Computed values

| crystal | space group | system | experiment | functional | remark | work function [eV] |
|---|---|---|---|---|---|---|
| CoCuAl(100) | I4mm | 7.2 Å thin film | - | DFT-PBEsol | - | 4.42 |
| orthorhombic NiGe | Pnma | (001) surface, 5.7 Å film | - | DFT-PBEsol | - | 4.39 |
| IrSbS | Pmn21 | (100) surface, 9.6 Å film | - | DFT (LDA) | - | 5.25 |
| WMoGe2Si2 | C2/m | (100) surface, 12.0 Å film | - | DFT-PBEsol | - | 4.48 |
| TiSi | - | (110) film, about 7 Å thick | - | DFT (LDA) | - | 4.67 |
| MoGeSi(110) | I4mm | 7.0 Å thin film | - | DFT (LDA) | - | 4.50 |
| rock-salt YAs | Fm-3m | (001) surface, 11.7 Å film | - | DFT-r2SCAN | doubtful | 3.93 |
| Ni₃Bi₄(001) | C2/m | 10.9 Å thin film | - | DFT-PBEsol | - | 4.14 |
| C40 MoSi₂(112̄0) | - | 3.8 Å thin film | MoSi2 (I4/mmm): work function 4.73 eV | DFT-PBEsol | - | 4.54 |
| B2 ScAg(110) | Pm3̄m | 12.2 Å thin film | - | PW91 | - | 3.13 |
| VS₂ | - | Bi_V in a sheet, 1-in-12 replacement | - | DFT-PBEsol | - | 5.59 |
| MnNiP(010) | Pnma | 5.2 Å thin film | - | DFT-PBE | - | 4.61 |
| Cu2Sb-type MnAlGe(100) | P4/nmm | 7.7 Å thin film | - | DFT-PBE | - | 4.56 |
| pyrite PdSe₂(001) | - | 9.5 Å thin film | PdSe2 (puckered pentagonal layered, Pbca): work function 4.88 eV (film, 20 layers, Kelvin probe force microscopy) | DFT (LDA) | - | 5.02 |
| orthorhombic PtSi(010) | Pnma | 7.2 Å thin film | PtSi (Pnma): work function 4.97 eV | DFT (LDA) | - | 5.11 |
| Ta₂TiC₃(100) | C2/m | 19.8 Å thin film | - | optB88-vdW | - | 4.01 |
| ZnSiP₂(112̄0) | P3m1 | 5.6 Å thin film | - | PBE+D3(BJ) | - | 5.50 |
| HfSi | - | slab cut parallel to the (100) plane, roughly 14 angstroms thick | - | DFT-r2SCAN | - | 2.64 |
| Au | Fm-3m | (001) surface, 8.3 Å film | work function 5.47 eV (fcc, single crystal, (001) face) | DFT-PBEsol | - | 5.18 |
| Zr₆CN₅(100) | C2/m | 9.8 Å thin film | - | optB86b-vdW | - | 2.93 |
| FeCoNi(100) | Imm2 | 3.7 Å thin film | - | DFT-PBE | - | 4.31 |
| GeSb₂Se₄ | R3m | two-dimensional (2D) nanosheet, number of layers: 2 | - | r2SCAN+rVV10 | doubtful | 4.56 |
| ordered PtGe₀.₅Si₀.₅(100) | Pmn2₁ | 3.7 Å thin film | - | DFT-PBE | - | 4.84 |
| L11 NiCu(101̄0) | - | 3.6 Å thin film | - | DFT-PBEsol | - | 4.96 |
| rocksalt TaC(110) | - | 4.7 Å thin film | TaC (Fm-3m): work function 3.7 eV (vacuum work function) | DFT-PBEsol | - | 4.26 |
| InS | Pnnm | (010) surface, 10.7 Å film | - | DFT-PBE | - | 4.26 |
| TiCoSi(010) | Pnma | 3.7 Å thin film | - | DFT (LDA) | - | 4.57 |
| In₂CN(112̄0) | R3̄m | 6.7 Å thin film | - | DFT-PBE | - | 4.71 |
| bcc In(111) | - | 8.8 Å thin film | In (I4/mmm): work function 4 eV | r2SCAN+SOC | - | 4.02 |
| hcp Ir(101̄0) | - | 11.8 Å thin film | Ir (Fm-3m): work function 5.46 eV | DFT-PBEsol | - | 5.60 |
| NiAu(001) | C2/m | 17.1 Å thin film | - | vdW-DF-C09 | - | 5.06 |
| InBiPCl | R3m | two-dimensional (2D) nanosheet, number of layers: 3 | - | DFT (LDA) | doubtful | 5.79 |